orthorhombic TaNb3CN (Imm2, orthorhombic) by r2SCAN+SOC → volume 13.9 A^3/atom
orthorhombic IrPdO4 (Cmmm, orthorhombic), +2.25% (001) biaxial strain by r2SCAN → volume 11.1 A^3/atom
In3AlAs2Sb2 (P3m1) by rev-vdW-DF2 → volume 30.8 A^3/atom
monoclinic Sr4Se2BrCl3 (Cm, monoclinic) by PET-MAD-S 1.6 (machine-learned potential) → volume 31.9 A^3/atom
hexagonal ScPtGa (P63/mmc, hexagonal) by PBEsol → volume 16.6 A^3/atom
rhombohedral BaS2O6 (R3, rhombohedral) by HSE06+D3(BJ) → volume 19.4 A^3/atom
AgCuO2 (Pmmm) by PBEsol → volume 12.5 A^3/atom; vs lab value: AgCuO2 (R-3m): volume = 12.39 Å³/atom (diffraction)
trigonal CdZrSeO6 (P312, trigonal) by LDA+U → volume 11.9 A^3/atom
rhombohedral K2LaTlI6 (R3, rhombohedral) by r2SCAN → volume 49.7 A^3/atom
trigonal Ta2Mo2CN (P-3m1, trigonal) by vdW-DF3-opt1 → volume 13.0 A^3/atom
rhombohedral ScRhZn3Cd (R3m, rhombohedral) by HSE06 → volume 15.9 A^3/atom
Y10PN (P2/m) by optB88-vdW → volume 28.4 A^3/atom
rhombohedral SrPbSn2O6 (R3, rhombohedral), uniaxial [0001] strain of -1.6% by PBEsol → volume 14.8 A^3/atom
monoclinic InGa2AlSb2As2 (Cm, monoclinic), uniaxial [001] strain of -2% by r2SCAN → volume 26.9 A^3/atom
trigonal Sn3Pb3Si2 (P3m1, trigonal), -0.5% (0001) biaxial strain by HSE06 → volume 32.8 A^3/atom
trigonal CsLi5Bi2 (P3m1, trigonal) by PET-MAD-S 1.6 (machine-learned potential) → volume 28.6 A^3/atom